First-principles data

Calculations on the (11-20) surface of wurtzite InN [P63mc] (7.1 Å film) with vdW-DF-cx yield an ionization potential of 5.34 eV. With WC, we obtain for LaYO3 (010) [P21/m] (3.8 Å thick layer) an electron affinity of 0.74 eV. Calculations on a film with its surfaces parallel to the (001) planes of TiSi2 (film thickness ~7 Å) with DFT-PBEsol yield a density of states within about 0.2 eV of the Fermi level of 0.458 states/eV per atom. With MACE-MPA-0 (machine-learned potential), we obtain for a neutral C vacancy in wurtzite SnC [P63mc] (36-atom cell, Sn-rich) a defect formation energy of 1.23 eV. With DFT (LDA), we obtain for a neutral Sc interstitial in MgScAlO4 [R3m] (under +0.5% of biaxial strain in the (0001) plane (on the ordered crystal's own axes), 28-atom cell, from the pure elements) (remark: doubtful: it includes the strain energy of another functional's geometry) a defect formation energy of 3.83 eV. With DFT-r2SCAN, we obtain for Ta3V3B4 [P2/m] a lattice constant a of 5.941 Å, a lattice constant b of 3.173 Å and a lattice constant c of 5.982 Å. Calculations on the Al_{Si} defect (8-fold site) in ZrCuSi2 [P4/nmm] (1 out of 16) with DFT-PBEsol yield a density of states within about 0.4 eV of the Fermi level of 0.416 states/eV per atom. Calculations on ordered CdSe0.5Te0.5 (11-20) [P3m1] (11.1 Å thick layer) with GLLB-SC yield a calculated smallest direct gap of 2.358 eV. With DFT-PBEsol, we obtain for the Sn_{Ge} defect (site 1 of 2) in R8 Ge (doped with 6.25% tin) a density of states within about 0.4 eV of the Fermi level of 0.177 states/eV per atom. With DFT-r2SCAN, we obtain for IrRhAl2 (110) [P4/mmm] (6.3 Å thick layer) a density of states within about 0.2 eV of the Fermi level of 0.447 states/eV per atom. Calculations on B1 AlN with DFT-PBE yield a volume of 8.5 Å³ per atom. Measurements on AlN (P63mc) find a volume of 10.43 Å³/atom (diffraction). With Stillinger-Weber (force field), we obtain for Zn3SSe2 (100) [Cmc21] (11.7 Å thick layer) a surface energy of 0.98 J/m². With PBE0@PBE, we obtain for ordered Mg0.5Cd0.5S (11-20) [P3m1] (8.2 Å thick layer) an electron affinity of 3.22 eV. Calculations on a film with its surfaces parallel to the (100) planes of IrTe2 (approx. thickness 10 Å, S instead of the outermost Te) with DFT-PBEsol yield a work function of 5.33 eV. With DFT-PBE, we obtain for LaGa2 [P6/mmm] a volume of 24.3 Å³ per atom. Measurements on it find a volume of 23.72 Å³/atom (293 K, diffraction). With DFT-PBEsol, we obtain for ordered Cd0.25Zn0.75O [Pm] a volume of 12.9 Å³ per atom. With PBE+D3(BJ), we obtain for the (100) surface of SnGeO4 [P-421m] (7.0 Å film) an ionization potential of 8.01 eV. Calculations on ScV2N2Br (11-20) [P-6m2] (9.4 Å thick layer) with DFT-PBE yield a work function of 3.59 eV. Calculations on the (11-20) surface of Zn2SSe [P3m1] (3.9 Å film) with HSE06@PBE yield an ionization potential of 6.95 eV. Calculations on a film with its surfaces parallel to the (001) planes of HfC (approx. thickness 9 Å, Ta instead of the outermost Hf) with RPBE yield a density of states within about 0.2 eV of the Fermi level of 0.182 states/eV per atom. With DFT-PBE, we obtain for the Ag_{Cd} defect in CdInAlO4 [R3m] (1 out of 4) a net spin moment of the cell of 1 μB and a largest spin moment on one atom of 0.301 μB. Calculations on a free-standing 2D crystal of WSSe [P-3m1] (3-layer slab) with PBE+D3(BJ) yield a hole mass (harmonic mean over directions) of 0.680 m_e. With DFT (LDA), we obtain for the neutral O_{i} defect in β-Si3N4 (supercell size: 28 atoms, chemical potential limit: Si-rich) (remark: doubtful: it includes the strain energy of another functional's geometry) a defect formation energy of 1.15 eV. Calculations on PbSiGe2 [R3m] with DFT-PBE yield a lattice constant a of 4.227 Å, a lattice constant c of 21.17 Å, a density of 5.788 g/cm³, a mean distance to the nearest neighbour of 2.514 Å and a shortest distance between two atoms of 2.411 Å. With MACE-MPA-0+D3(BJ) (machine-learned potential), we obtain for Si2GeO6 [C2] an energy of mixing from SiO2 and GeO2 in the P3221 structure of 7.184 meV/atom. Calculations on Ge substituting for Sb (6-fold site) in a sheet of Sb2Se3 (4.17% Ge) with PW91 yield an ionization potential of 5.11 eV. With DFT-r2SCAN, we obtain for ordered SnS0.5Se0.5 (11-20) [R-3m] (8.3 Å thick layer) (remark: doubtful: it includes the strain energy of another functional's geometry) a surface energy of 0.10 J/m². With PET-MAD-S 1.6 (machine-learned potential), we obtain for ferroelectric LiNbO3 a volume of 10.5 Å³ per atom. In the lab, LiNbO3 (R3c) shows a volume of 10.63 Å³/atom (293 K, diffraction). Calculations on the neutral v_{Ti} defect (site 1 of 2) in Ba2SrTi3O9 [Pm] (simulation box of 30 atoms) with DFT-PBEsol yield a largest spin moment on one atom of 0.504 μB. Calculations on Ga2PSb [P3m1] with DFT (LDA) yield a density of states within about 0.4 eV of the Fermi level of 0.082 states/eV per atom. Calculations on the Sb_{Ge} defect (site 1 of 2) in ordered Ge1.5Sn1.5N4 [C2] (1 out of 6) with DFT-PBEsol yield a lattice constant a of 10.16 Å, a lattice constant b of 7.198 Å, a lattice constant c of 7.071 Å, a mean distance from the doped site to its 4 nearest neighbours of 2.027 Å and a change in volume per atom of 3.619 %. With r2SCAN+SOC, we obtain for ZrNb2 (010) [Fmmm] (14.8 Å thick layer) a work function of 4.35 eV.